When Sr4ZrPb3O12 [P-1] (+0.8% biaxial strain in the (010) plane) is calculated with GGA-PBEsol (remark: without LO-TO splitting), the highest phonon wavenumber at q = 0 (without LO–TO splitting) is 668 1/cm.
When HgAt2 [P42/nmc, No. 137] is calculated with HLE17, the hole effective mass (harmonic mean over directions) is 0.558 m₀.
We ran MACE-MPA-0 (machine-learned potential) on MnCuAl [P4/nmm, No. 129] and found that its elastic constant C44 is 123.9 GPa, its polycrystalline Poisson's ratio ν (Hill average) is 0.303, its polycrystalline longitudinal elastic wave velocity vl is 6.074 km/s, its transverse wave speed cT in a polycrystalline solid is 3.228 km/s and its Debye temperature (elastic) is 468.2 K.
When Na3HF2 [Immm, No. 71] (-1.6% uniaxial strain along [001]) is calculated with HLE16, the orientationally averaged electronic relative permittivity εr,∞ is 1.834 and the n∞ (orientational average) is 1.354.
When Nb2PtAu [I4/mmm, No. 139] is calculated with DFT-LDA, the formation enthalpy is -0.4 eV/atom.
We ran r2SCAN meta-GGA on LiLaScCd [F-43m] (remark: without LO-TO splitting) and found that its highest phonon wavenumber at q = 0 (without LO–TO splitting) is 278 1/cm.
When TiSn2S3Se3 [P3m1] is calculated with SCAN, the hole effective mass (harmonic mean over directions) is 0.224 m₀.
When BaCaSi [Pnma, No. 62] is calculated with GGA-PBEsol (remark: doubtful: the gap is so narrow that the bands may be crossed or inverted), the theoretical VBM–CBM gap is 0.1 eV.
We ran HISS on VCu3 [Pm-3m, No. 221] and found that its mean atomic volume is 13 Å³ per atom.
We ran PBEsol+D3 on wurtzite cadmium selenide (-0.75% uniaxial strain along [11-20]) and found that its theoretical minimum direct band gap is 0.460 eV. Experimentally, unstrained CdSe (P63mc) has a band gap of 1.75 eV (298 K).
We ran PBE0 on S (sulphur) [Cmcm, No. 63] and found that its theoretical VBM–CBM gap is 2.3 eV. In experiments on S (Fddd), the band gap is 2.6 eV (300 K).
We ran GGA-PBEsol on ZrTaC [R3m, No. 160] and found that its Debye temperature (elastic) is 299.6 K.
When Cu2Ni2AgAuIn4 [Cm, No. 8] is calculated with r2SCAN meta-GGA, the mean atomic volume is 17 Å³ per atom.
When δ-WN [P-6m2] is calculated with DFT-LDA, the mean atomic volume is 10 Å³ per atom. Measurements on it find a volume of 10.23 Å³/atom (diffraction).
When HfRuCoP2 [I-4m2] is calculated with PET-OMat-S (machine-learned potential), the formation enthalpy is -0.8 eV/atom.
When AgHg2BTe4 [I-4, No. 82] is calculated with AM05, the formation enthalpy is 0.0 eV/atom.
We ran GGA-PBEsol on SrGa4S7 [C2/c, No. 15] and found that its K0 is 38 GPa.
When Pr2Ti2O5S2 [I4/mmm, No. 139] is calculated with MS0, the highest spin moment of any atom is 1.888 μB.
We ran HSE06 hybrid DFT on ordered Cs1.5Rb0.5S [P-4m2, No. 115] (at 0.5 GPa) and found that its theoretical minimum direct band gap is 2.913 eV.
When Sr2CuZn [R3m, No. 160] is calculated with HISS, the D(E) averaged from about 0.2 eV below to about 0.2 eV above EF is 0.544 states/eV per atom and the Fermi velocity averaged over the Fermi surface is 5.909 10⁵ m/s.
We ran PET-OMat-S (machine-learned potential) on Pt4Ni3PdSi4 [I-42m] and found that its transverse wave speed cT in a polycrystalline solid is 2.071 km/s and its Debye temperature (elastic) is 293.1 K.
When MgHgZn3Te5 [R3m] is calculated with GGA-PBEsol, the formation enthalpy is -0.4 eV/atom.
When KRbRuO2Cl4 [I-4m2, No. 119] is calculated with GGA-PBEsol, the theoretical minimum direct band gap is 1.399 eV.
We ran r2SCAN meta-GGA on Ti5MoCo4 [P4/mmm, No. 123] (-1.5% biaxial strain in the (110) plane) and found that its a-axis lattice constant is 3.030 Å, its lattice constant c is 14.43 Å, its ρ is 7.160 g/cm³, its mean NN distance is 2.539 Å, its shortest Co nearest-neighbour distance is 2.498 Å and its longest Co–X distance (X = first-shell neighbor) is 3.067 Å.